Simulation summary

film of Ge2Sb2Te5 (0001) on NaAlF4 (010) / r2SCAN+rVV10 / work of separation: 0.217 J/m² / shortest distance across: 3.29 Å / interface dipole: 0.263 eV
HfSiO4 in I41/amd / r2SCAN meta-GGA / shear modulus: 114 GPa / Young's modulus: 296 GPa; vs lab value: Young's modulus = 297 GPa (powder, nanoindentation)
Rh contact on GaP (110) / r2SCAN meta-GGA / interface energy: -0.725 J/m²
Sc7SiS5 in #63 / r2SCAN meta-GGA / net magnetic moment: 0.00 μB/atom